formula; symmetry; system; method; result; experiment
Ba2Sn3O8; C2/m; -; r²SCAN; calculated band-gap energy 2.83 eV; -
ScHfN2; P4/nmm; (001) surface, sites: 1; RPA, on RPBE's structures; RPA adsorption energy of H -0.31 eV; -
AcRuSi; P4/nmm; -; r²SCAN; "ρ_calc 8.27 g/cm³; E_hull (compound itself excluded from the hull) -18 meV/atom; cohesive energy per atom 5.60 eV per atom; density of states at the Fermi level 0.63 per eV per atom"; -
cubic Laves phase ScCo2; -; (311) slab; r²SCAN; surface energy γ 2.11 J m⁻²; -
AgNiF3; Pnma; ion: F, by: vacancy, directions: 3; r2SCAN (on a learned potential's structures, which DFT didn't relax again where its forces were small, with any size correction from that potential's own relaxations); E_m (F vacancy, 3D) 0.57 eV; -
Fe2Pt; C2/m; -; r²SCAN; "largest atom-resolved magnetic moment 3.21 μB; saturation magnetization 1.90 T; spin polarization ratio at the Fermi energy (absolute value) 55 %; E(lowest non-FM order) − E(FM) 22 meV per magnetic atom"; -
Na7Cu3HgP4; P1; -; r²SCAN; ΔH_f -0.42 eV per atom; -
Mg3Zr2Bi3; P6_3/mcm; -; r2SCAN+rVV10; ΔH_f -0.20 eV per atom; -
half-Heusler MgCuSb; F-43m; (110) surface; RPBE; "adsorption energy of atomic hydrogen at the GGA-RPBE level -0.17 eV; ΔE_ads(OH) at the RPBE level -1.10 eV; DFT-RPBE adsorption energy of atomic hydrogen minus that of OH 0.94 eV"; -
TaW2As; P4/nmm; -; r²SCAN; "ρ_calc 15.57 g/cm³; E_hull (compound itself excluded from the hull) 121 meV/atom; cohesive energy per atom 6.89 eV per atom; density of states at the Fermi level 0.34 per eV per atom"; -
Ni7AlP; Pmmm; (001) slab, spin-unpolarized; LDA; work function Φ 5.45 eV; -
Sc2Si2Te3Se3; P1; -; r²SCAN; bulk modulus 19 GPa; -
Ho3TaO7; P1; -; r²SCAN; ΔH_f -3.74 eV per atom; -
GdHg8Zn7PSe8S7; R3m; (11-23) slab; r2SCAN+rVV10; surface energy γ 0.53 J m⁻²; -
PdPtSi2; P2_1/m; -; r²SCAN; "rigidity modulus 76 GPa; Young's modulus (Y) 199 GPa"; -
TiSn7O16; Immm; neutral O vacancy, O-rich; r²SCAN; defect formation enthalpy ΔH_f 4.38 eV; -
tetragonal CsAuI3 perovskite; -; (100) slab; r2SCAN+rVV10; surface energy γ 0.21 J m⁻²; -
CaMgSi; Pnma; -; PBEsol; volume per atom 22.3 Å³ per atom; volume 22.68 Å³/atom (100 K, diffraction)
ZnTe; P42/mnm; -; DD-RSH-CAM with spin-orbit coupling; calculated difference between the lowest direct and fundamental band gaps (E_dir − E_g) in DD-RSH-CAM 0.02 eV; -
K5Au3Hf4O12; C2/m; -; HSE06; "calculated smallest direct gap 3.33 eV; calculated E_gap with SO coupling 3.19 eV"; -
dicobalt silicide (Co2Si); Pnma; (013) slab, slab: large; RPBE; "adsorption energy of atomic nitrogen at the GGA-RPBE level -0.25 eV; adsorption energy of atomic oxygen at the GGA-RPBE level -0.31 eV; DFT-RPBE ΔΔE_ads(N − O) 0.06 eV"; -
ErPd3Ge2; C2/m; (11-3) slab; r²SCAN; work function Φ 4.43 eV; -
RbIr4GaAl2Ge; P4/nmm; -; r2SCAN+rVV10; volume per atom 17.4 Å³ per atom; -
CaCdIn(OH)S3; R-3m; -; HSE06+D3; calculated band-gap energy 2.07 eV; -